Simulation summary

## SnPtS4 (I4_1md), with the lattice vectors of TiPtS4
DFT-HSE06 results
theoretical electronic band gap: 0.00 eV

## C14H18Ag2Cl4P2 (C2/m)
HSE06+D3(BJ) results
theoretical electronic band gap: 0.90 eV

## Ge2SnS2Te (P-3m1)
TPSSh results
remark: doubtful: the gap is so narrow that the bands may be crossed or inverted
theoretical electronic band gap: 0.13 eV

## TiIrGa5 (P4/mmm)
DFT-r2SCAN results
theoretical electronic band gap: 0.00 eV

## HgZn2Te3 (Cm), Imm2 order
sX-LDA results
theoretical electronic band gap: 1.09 eV

## Ru2Ni2Cu2AlGa (P4mm)
DFT-HSE06 results
theoretical electronic band gap: 0.00 eV

## tetragonal yttrium dicarbide (I4/mmm), +1.8% shear deformation between [100] and [001]
DFT-HSE06 results
theoretical electronic band gap: 0.00 eV
lab value: unstrained YC2 (I4/mmm): band gap 0 eV (a metal, no gap)

## TiSHCl (R3m), under biaxial strain of +1.6% in the (0001) plane
HSE06+D3 results
theoretical electronic band gap: 2.09 eV